Crystal  Space group  Case  Method  Remark  Result  lab value
Rh  Fm-3m  +2.4% uniaxial strain along [111]  WC  -  electronic density of states near the Fermi level (within about 0.2 eV) 1.370 states/eV per atom; ⟨vF⟩ 5.843 10⁵ m/s  -
La5InSe4  I4/m, no. 87  -  PET-OMat-S (machine-learned potential)  -  elastic stiffness c44 14.51 GPa; Poisson's ratio νH in the Hill approximation 0.294; longitudinal wave speed cL in a polycrystal 3.830 km/s; shear sound speed (polycrystalline) 2.067 km/s; θD from the mean sound velocity 221.3 K  -
Ni6AlTe2  I4mm, no. 107  -  LAK  -  electronic density of states near the Fermi level (within about 0.2 eV) 0.592 states/eV per atom  -
InAl6P2As5  Imm2, no. 44  -  PET-OMAD-S (machine-learned potential)  -  incompressibility 69 GPa  -
Ta6VFe  Cmmm  -  optPBE-vdW  doubtful: it includes the strain energy of another functional's geometry  ΔE vs. I4/mmm order -10.56 meV per atom  -
MnFe11Ag4Pd2Ni2  I4mm  -  PBEsol  -  electronic density of states near the Fermi level (within about 0.4 eV) 1.017 states/eV per atom; spin polarization around the Fermi energy -37.23 %; maximum local spin moment 3.119 μ_B  -
orthorhombic Cr2B  -  +4.5% strain along [100], no Poisson relaxation  PBEsol  -  strain energy per atom 31.00 meV per atom; uniaxial normal stress (compression negative) 23.00 GPa  -
In2Al4As3Bi3  P3m1, no. 156  -  PBEsol  -  VRH shear modulus G 25.10 GPa; E_VRH 64.62 GPa; elastic stiffness c11 88.90 GPa; elastic stiffness c12 32.56 GPa; elastic stiffness c13 28.57 GPa; elastic stiffness c33 98.20 GPa  -
Ca2MnO3  Immm, no. 71  under uniaxial strain of +2.4% in the [010] direction  PBEsol  doubtful  harmonic mean of the directional hole effective masses 5.529 mₑ  -
Co5Al  P-62m, no. 189  +2% (0001) biaxial strain, out-of-plane dimension fixed  EAM (force field)  -  strain energy per atom 10.62 meV per atom; avg. in-plane stress (+ = tension) 7.410 GPa  -
Zr2Co2Ni  Immm, no. 71  -  r2SCAN  -  V/N 14.9 A^3/atom  -
Mg2AlSi2  Immm, no. 71  under uniaxial strain of -1.6% in the [010] direction  LDA  -  electronic density of states near the Fermi level (within about 0.2 eV) 0.322 states/eV per atom; strain energy per atom 2.818 meV per atom; uniaxial normal stress (compression negative) -3.103 GPa  -
Mo2Au  I4/mmm, no. 139  under 20 GPa pressure  PBEsol  -  V/N 14.7 A^3/atom  -
VWMoMn  P-43m, no. 215  -  MACE-MPA-0 (machine-learned potential)  -  incompressibility 265 GPa  -
Cs2MnCl4  I4/mmm, no. 139  -  r2SCAN  not the ground state; doubtful  CBM effective mass 1.35 mₑ  -
Hf2TaMoS8  P3m1, no. 156  -  r2SCAN+rVV10  -  elastic stiffness c33 43.72 GPa; elastic stiffness c44 14.30 GPa; Poisson's ratio νH in the Hill approximation 0.209  -
CrIr5As  P4/mmm, no. 123  -  PBEsol  doubtful  magneto-crystalline anisotropy energy per atom (positive values indicate an easy axis) -0.289 meV per atom  -
InAl3STe5  Cm  at 3 GPa  r2SCAN+rVV10  -  V/N 27.3 A^3/atom  -
Fe6In2N  P4/mmm, no. 123  -  PBEsol  -  maximum local spin moment 2.393 μ_B; magneto-crystalline anisotropy energy per atom (positive values indicate an easy axis) -0.010 meV per atom; MCA energy density (+ easy axis, − easy plane) -0.141 MJ/m³; orbital moment m_orb of the most strongly magnetic element 0.047 μ_B  -
YTiAu6  P1, no. 1  ordering with P1 symmetry, 50% of pairs unlike  PET-OMat-S (machine-learned potential)  -  heat of formation -0.54 eV atom⁻¹  -
Cu2SnTe3  Imm2, no. 44  +0.5% (010) biaxial strain  SevenNet-l3i5 (machine-learned potential)  -  strain energy per atom 0.305 meV per atom; avg. in-plane stress (+ = tension) 0.338 GPa  -
TiMoCN  R3m, no. 160  -  HSE06  -  electronic density of states near the Fermi level (within about 0.2 eV) 0.282 states/eV per atom; ⟨vF⟩ 6.987 10⁵ m/s  -
BaSrAu2Sn  C2, no. 5  ordering with Imm2 symmetry, 100% of pairs unlike  rev-vdW-DF2  -  electronic density of states near the Fermi level (within about 0.4 eV) 0.411 states/eV per atom  -
Nb3Au2  I4/mmm, no. 139  -0.5% (001) biaxial strain  TM  -  electronic density of states near the Fermi level (within about 0.2 eV) 0.680 states/eV per atom  -
LuGaO3  Imma, no. 74  -  r2SCAN  -  density ρ 8.915 g/cm^3; mean nearest-neighbour (NN) spacing 2.010 Å; unit cell dimension a 5.321 Å; unit-cell edge length b 7.736 Å; lattice parameter c 5.298 Å; average distance from the Lu site to its 5 nearest neighbors 2.249 Å  LuGaO3 (phase not stated): density 8.8 g/cm³
SiO2  Cc, no. 9  +4.5% shear deformation between [010] and [001]  HSE06+BSE  -  Eb (lowest direct exciton) 1.373 eV; n at 589 nm including e–h interaction 1.535  unstrained SiO2 (tridymite, Cc): refractive index 1.47 (at 589 nm, average over directions); unstrained SiO2 (α-quartz, P3121): exciton binding energy 0.6 eV (single crystal, approximate, absorption edge minus first exciton peak)
LuRh2Ni  P4/mmm  -  PBEsol  -  density ρ 12.32 g/cm^3; mean nearest-neighbour (NN) spacing 2.745 Å; unit cell dimension a 3.930 Å; lattice parameter c 3.834 Å; average distance from the Rh site to its 12 nearest neighbors 2.757 Å  -
LuIn2  P6/mmm, no. 191  -  PBEsol  -  V/N 23.5 A^3/atom  -
LiBa4Ta3O12  Im-3m, no. 229  -  G0W0+BSE  -  Eb (lowest direct exciton) 0.847 eV; energy of the first bright exciton 4.171 eV; absorption edge at α = 10 μm⁻¹ 4.020 eV; reflectance (589 nm) 13.22 %; real refractive index (589 nm) 2.143  -
Y4GeBiSe2  Imma  -1% biaxial strain in the (001) plane  r2SCAN  -  V/N 26.0 A^3/atom  -
InSe  -  free-standing 2D crystal  PBEsol  -  electron affinity 4.32 eV  -
CO2  Pbcn  -  HSE06+D3  without LO-TO splitting  highest phonon wavenumber at q = 0 (without LO–TO splitting) 2460 1/cm  CO2 (alpha-CO2 (cubic), Pa-3): highest zone-centre phonon 2344 cm⁻¹ (film, 65 K, infrared transmission spectroscopy)